Simulation summary

Compound, Symmetry, Case, Functional, Remark, Result, experimental value
chalcopyrite AgAlS2, I-42d, -, PBE0, -, calculated smallest direct gap 3.85 eV, "band gap 3.13 eV (single crystal, room-temperature gap)"
Mg3Cd, P63/mmc, -, RPBE, -, longitudinal elastic wave velocity 4.28 km s⁻¹; v_T 2.35 km s⁻¹; θ_D 274 K, Debye temperature 290 K (measured at about half the Debye temperature)
Tl2SnS3, C2/m, on the r2SCAN+rVV10 structure, PBE0, -, calculated smallest direct gap 2.12 eV, band gap 1.44 eV (monoclinic)
PbCuAsS3, "Pmn2_1, orthorhombic", -, MS2, -, volume 22.4 Å^3/atom, volume 22.44 Å³/atom (diffraction)
Fe3Al2Si4, "Cmcm, orthorhombic", -, B3LYP, -, cell length a 3.619 Å; lattice parameter b 12.221 Å; cell length c 10.098 Å, "a = 3.669, b = 12.385, c = 10.147 Å (293 K, diffraction, on the paper's own axes)"
half-Heusler YNiSb, -, -, revPBE+D3, -, heat of formation -0.95 eV/atom, -
tetragonal LiYF4, -, -, HSE06, without LO-TO splitting, highest-frequency Γ mode without LO–TO splitting 449 1/cm, highest zone-centre phonon 447 cm⁻¹ (Raman)
Sr4V2O4(Se2O5)(SeO3)4, Fdd2, -, PBE+U, -, volume 16.1 Å^3/atom, "volume 14.90 Å³/atom (296 K, diffraction)"